Calculated properties

W (space group Im-3m), +2% biaxial strain in the (111) plane by r2SCAN => volume per atom 16.3 A^3/atom; vs measured: unstrained W (Im-3m): volume 15.85 Å³/atom (diffraction)
MgO (magnesium oxide) by PBEsol => volume per atom 9.3 A^3/atom; vs measured: volume 9.28 Å³/atom (77 K, diffraction)
TiMoC (titanium molybdenum carbide) (space group No. 160) by SevenNet-l3i5 (machine-learned potential) => volume per atom 12.7 A^3/atom
Li4H3I (space group No. 221) by PBEsol => volume per atom 15.5 A^3/atom